crystal, space group, system, method, result, expt.
NbTiP2, R3m, on the lattice of ScNbP2, optPBE-vdW, average DOS within approximately ±0.2 eV of the Fermi level 0.831 states/eV per atom; Fermi velocity averaged over the Fermi surface 2.824 10⁵ m/s, -
Sn2AuPd3, P-3m1, -, AM05, average DOS within approximately ±0.2 eV of the Fermi level 0.365 states/eV per atom, -
Rh5Ag2, I4/mmm, "+3% uniaxial strain along [001], other dimensions held", r2SCAN-L, average DOS within approximately ±0.2 eV of the Fermi level 1.212 states/eV per atom, -
PdTa2Si2, Immm, -, LDA, average DOS within approximately ±0.2 eV of the Fermi level 0.292 states/eV per atom, -
hexagonal close-packed Ir, -, +3.6% biaxial strain in the (11-20) plane, PBEsol, average DOS within approximately ±0.2 eV of the Fermi level 1.271 states/eV per atom; Fermi velocity averaged over the Fermi surface 5.073 10⁵ m/s; energy relative to the unstrained structure 77.48 meV per atom; average in-plane stress (tensile positive) 23.09 GPa, -
Mo4TaNb3, P4/mmm, -, WC, average DOS within approximately ±0.2 eV of the Fermi level 0.584 states/eV per atom, -
α-Ti, P63/mmc, -, PBEsol, average DOS within approximately ±0.2 eV of the Fermi level 1.129 states/eV per atom; Fermi velocity averaged over the Fermi surface 2.692 10⁵ m/s; directionally averaged bare plasma frequency 3.954 eV; ab-plane unscreened plasma frequency 3.919 eV; ωp ∥ c 4.023 eV; ρ × λ (directional average) 11.27 10⁻¹⁶ Ω m², plasma energy = 2.52 eV (Drude fit by eye to infrared optical constants)
NbHfZrN3, P3m1, -, vdW-DF3-opt1, average DOS within approximately ±0.2 eV of the Fermi level 0.348 states/eV per atom, -